DFT results

With PBEsol, we obtain for NiSn (No. 194) a near-Fermi-level density of states (DOS, window half-width ≈ 0.2 eV) of 0.516 states/eV per atom and an average vF of 7.072 10⁵ m/s. With rVV10, we obtain for HfZr2S2Se2Te2 (No. 8) ((001) plane strained biaxially by +2.4%) a near-Fermi-level density of states (DOS, window half-width ≈ 0.2 eV) of 0.132 states/eV per atom, an energy relative to the unstrained structure of 5.611 meV/atom and a mean in-plane normal stress in the tension-positive convention of 1.332 GPa. Calculations on MAX-phase Nb2GaC ((0001) plane strained biaxially by +1.5%) with PBEsol yield a near-Fermi-level density of states (DOS, window half-width ≈ 0.2 eV) of 0.439 states/eV per atom, an energy relative to the unstrained structure of 6.050 meV/atom and a mean in-plane normal stress in the tension-positive convention of 4.346 GPa. With r²SCAN, we obtain for Rb (No. 139) a near-Fermi-level density of states (DOS, window half-width ≈ 0.2 eV) of 0.823 states/eV per atom, an average vF of 8.234 10⁵ m/s and an energy relative to the body-centred cubic (bcc) structure of 0.010 meV/atom. With r²SCAN, we obtain for Ni3Co (Pm-3m) (on the lattice of Ni3Sn) a near-Fermi-level density of states (DOS, window half-width ≈ 0.2 eV) of 1.388 states/eV per atom, an average vF of 2.407 10⁵ m/s, a spin polarization near EF of -77.37 % and a largest single-site spin moment (m_max) of 2.178 μB. Experiment gives unstrained Ni3Co (alloy, Fm-3m) an ordered moment of 1.9 μB (for Co, neutron diffuse scattering). With HSE12+SOC, we obtain for CaLiBi (I4/mmm) (on the lattice of CaMgBi) a near-Fermi-level density of states (DOS, window half-width ≈ 0.2 eV) of 0.128 states/eV per atom. With HSEsol, we obtain for TiNbGe (No. 189) a near-Fermi-level density of states (DOS, window half-width ≈ 0.2 eV) of 0.415 states/eV per atom. Calculations on SrZn (Cmcm) with AM05 yield a near-Fermi-level density of states (DOS, window half-width ≈ 0.2 eV) of 0.919 states/eV per atom and an average vF of 3.591 10⁵ m/s. Calculations on RbMoTeO6 (No. 149) (+1% strain applied along the [0001] axis) with LDA yield a near-Fermi-level density of states (DOS, window half-width ≈ 0.2 eV) of 0.215 states/eV per atom. With LDA, we obtain for CaAgSiGe2 (No. 107) a near-Fermi-level density of states (DOS, window half-width ≈ 0.2 eV) of 0.262 states/eV per atom. Calculations on Ta4NiAl (No. 97) (with the lattice vectors of Zr4NiAl) with PBEsol yield a near-Fermi-level density of states (DOS, window half-width ≈ 0.2 eV) of 0.990 states/eV per atom, an isotropically averaged Drude plasma energy of 2.587 eV, a basal-plane Drude plasma energy ħω_p of 2.298 eV, an intraband plasma energy for polarisation parallel to the c axis of 3.084 eV, a directionally averaged resistivity–mean free path product of 16.61 10⁻¹⁶ Ω m² and a basal-plane resistivity scaling figure of merit (ρ0λ) of 19.82 10⁻¹⁶ Ω m². Calculations on PtAu5 (No. 65) ((100) plane strained biaxially by -2.4%) with LDA yield a near-Fermi-level density of states (DOS, window half-width ≈ 0.2 eV) of 0.293 states/eV per atom. Calculations on LiCu2BiS4 (I-42m) (+0.75% biaxial strain in the (001) plane) with r²SCAN yield a near-Fermi-level density of states (DOS, window half-width ≈ 0.2 eV) of 0.418 states/eV per atom, an energy relative to the unstrained structure of 0.351 meV/atom and a mean in-plane normal stress in the tension-positive convention of 0.371 GPa. With r2SCAN+SOC, we obtain for MgYZn2Pb (No. 119) a near-Fermi-level density of states (DOS, window half-width ≈ 0.2 eV) of 0.232 states/eV per atom. Calculations on half-Heusler CuMgBi (No. 216) with TASK yield a near-Fermi-level density of states (DOS, window half-width ≈ 0.2 eV) of 0.074 states/eV per atom. With HSE06, we obtain for AuO (No. 131) a near-Fermi-level density of states (DOS, window half-width ≈ 0.2 eV) of 0.252 states/eV per atom and an average vF of 5.662 10⁵ m/s. Calculations on SrGaP (No. 129) with MS-B86bl yield a near-Fermi-level density of states (DOS, window half-width ≈ 0.2 eV) of 0.181 states/eV per atom. Calculations on ZnPd5As (No. 123) with SCAN yield a near-Fermi-level density of states (DOS, window half-width ≈ 0.2 eV) of 0.397 states/eV per atom. Calculations on Zr2SSeTe2 (P3m1) (+1.6% uniaxial strain along [11-20], other dimensions held) with LDA yield a near-Fermi-level density of states (DOS, window half-width ≈ 0.2 eV) of 0.433 states/eV per atom. Calculations on Au4Si (No. 121) with LDA yield a near-Fermi-level density of states (DOS, window half-width ≈ 0.2 eV) of 0.127 states/eV per atom. Calculations on ScCu4Cd (No. 216) (+2.4% equibiaxial strain in (110), other strain components zero) with r²SCAN yield a near-Fermi-level density of states (DOS, window half-width ≈ 0.2 eV) of 0.474 states/eV per atom, an energy relative to the unstrained structure of 14.06 meV/atom and a mean in-plane normal stress in the tension-positive convention of 6.157 GPa. Calculations on Bi2SeS (No. 160) with PBEsol yield a near-Fermi-level density of states (DOS, window half-width ≈ 0.2 eV) of 0.387 states/eV per atom and an average vF of 7.150 10⁵ m/s. With LDA, we obtain for fcc Ag (+1% strain applied along the [110] axis) a near-Fermi-level density of states (DOS, window half-width ≈ 0.2 eV) of 0.256 states/eV per atom, an average vF of 14.38 10⁵ m/s, an isotropically averaged Drude plasma energy of 9.380 eV, a directionally averaged resistivity–mean free path product of 8.131 10⁻¹⁶ Ω m², an energy relative to the unstrained structure of 0.182 meV/atom and an applied uniaxial stress (σ > 0 for tension) of 0.832 GPa. When unstrained Ag (Fm-3m) is measured, the plasma energy is 9 eV. With WC+SOC, we obtain for SnGeSi (No. 164) ((0001) plane strained biaxially by +1.5%) a near-Fermi-level density of states (DOS, window half-width ≈ 0.2 eV) of 0.047 states/eV per atom.